Computed values

When CeAu₂Sn in Fm3̄m is calculated with DFT-r2SCAN, the max. atomic moment is 0.92 Bohr magnetons, the μ_0M_s is 0.00 T, the magnitude of the spin polarization at the Fermi level is 0.0 % and the energy of the lowest non-ferromagnetic order relative to the ferromagnetic state is -12 meV per magnetic atom.
We ran r2SCAN+U on Fe₃O₂F₅ in Cc and found that its max. atomic moment is 3.99 Bohr magnetons, its μ_0M_s is 0.00 T and its energy of the lowest non-ferromagnetic order relative to the ferromagnetic state is -180 meV per magnetic atom.
We ran DFT-r2SCAN on Tl₃Bi₂Mn₂F₁₃ in P1 (remark: the magnetic order is undecided) and found that its max. atomic moment is 4.20 Bohr magnetons, its μ_0M_s is 0.00 T and its energy of the lowest non-ferromagnetic order relative to the ferromagnetic state is 0.0 meV per magnetic atom.
When Ni3Pd2Cl10 in C2/m is calculated with r2SCAN+U, the max. atomic moment is 1.67 Bohr magnetons, the μ_0M_s is 0.00 T and the energy of the lowest non-ferromagnetic order relative to the ferromagnetic state is -2 meV per magnetic atom.
We ran DFT-PBE on Sr₂CrOsO₆ in I4/m and found that its max. atomic moment is 2.00 Bohr magnetons and its μ_0M_s is 0.00 T. Experiment gives Sr2CrOsO6 (R-3) an ordered moment of 2.03 μB (for Cr, give or take 0.3, at 2 K, by neutron diffraction, on a powder). Experiment gives Sr2CrOsO6 (R-3) a saturation moment per atom of 0.022 μB (polycrystal, 4.5 K, vibrating-sample magnetometry up to 35 T).
When GdPt5 in F-43m is calculated with DFT-PBE, the max. atomic moment is 6.95 Bohr magnetons, the μ_0M_s is 0.00 T, the magnitude of the spin polarization at the Fermi level is 0.0 % and the energy of the lowest non-ferromagnetic order relative to the ferromagnetic state is 0.0 meV per magnetic atom.
When NaSc2VSe4 in P2/m is calculated with r2SCAN+rVV10, the max. atomic moment is 2.47 Bohr magnetons, the μ_0M_s is 0.14 T, the magnitude of the spin polarization at the Fermi level is 69 % and the energy of the lowest non-ferromagnetic order relative to the ferromagnetic state is 48 meV per magnetic atom.
We ran DFT-r2SCAN on WFe₄NiAl₄ in P4/nmm (remark: the magnetic order is undecided) and found that its max. atomic moment is 0.32 Bohr magnetons, its μ_0M_s is 0.00 T, its magnitude of the spin polarization at the Fermi level is 0.0 % and its energy of the lowest non-ferromagnetic order relative to the ferromagnetic state is -0.2 meV per magnetic atom.